First-principles data

We ran r2SCAN+rVV10 on Li2AgBiSe3 in R3m and found that its computed band gap E_g is 0.67 eV.
We ran HSE on AgAlGeSe4 in I-4 and found that its computed band gap E_g is 2.46 eV. In experiments on AgAlGeSe4 (phase not stated), the optical gap is 2.02 eV (298 K).
When PbHgP2Se6 in P21 is calculated with DD-r2SCANH with spin-orbit coupling, the computed band gap E_g is 2.39 eV.
When Ca(BF4)F in C2/c is calculated with r2SCAN+rVV10, the computed band gap E_g is 7.64 eV.
We ran evGW0 on Na2PtS2 in C2/m and found that its computed band gap E_g is 2.40 eV.
We ran r²SCAN on ThGe in Fm-3m and found that its computed band gap E_g is 0.00 eV.
We ran HSE on PtO2 in P-3m1 and found that its computed band gap E_g is 3.31 eV.
When LiBiO2 in Pnma is calculated with HSE, the computed band gap E_g is 1.96 eV.
When Ba(N3)Cl in P21/m is calculated with HSE, the computed band gap E_g is 5.36 eV.
We ran r2SCAN+rVV10 on LiYNiSn in F-43m and found that its computed band gap E_g is 0.53 eV.
We ran HSE06+D3 on C2H in R-3m and found that its computed band gap E_g is 4.82 eV.
We ran r²SCAN on TlCu2Te2 in I4/mmm and found that its computed band gap E_g is 0.00 eV.
When CoPS in Pmn21 is calculated with HSE, the computed band gap E_g is 1.23 eV. Experiment gives CoPS (pyrite-type derivative, tetragonal) a band gap of 0.4 eV (298 K).
We ran HSE on Ca2AlNbO6 in R-3 and found that its computed band gap E_g is 5.04 eV.
We ran HSE06+D3 on SnS2 in Pc and found that its computed band gap E_g is 1.46 eV. In the lab, SnS2 (P-3m1) shows a band gap of 2.28 eV (single crystal, XPS and inverse photoemission).
When SrBAsO5 in P3121 is calculated with HSE, the computed band gap E_g is 5.52 eV.
When LiCdBSe3 in P21 is calculated with HSE, the computed band gap E_g is 2.90 eV.
We ran HSE on Ca2Al3O6 in I-43m and found that its computed band gap E_g is 1.79 eV.
We ran HSE on Mg2P2Se6 in P21/c and found that its computed band gap E_g is 2.64 eV.
When rhombohedral double perovskite Ba2BiSbO6 is calculated with HSE, the computed band gap E_g is 2.92 eV.
When LuZn3AuSe5 in P3m1 is calculated with HSE, the computed band gap E_g is 1.96 eV.
We ran HSE on Tl2HfSe3 in C2/m and found that its computed band gap E_g is 1.46 eV.
We ran an optimally tuned hybrid with spin-orbit coupling on RbLiPb2Te3 in R3m and found that its computed band gap E_g is 1.12 eV.
We ran HSE06+D3 on LuTeCl in Pmmn and found that its computed band gap E_g is 1.71 eV.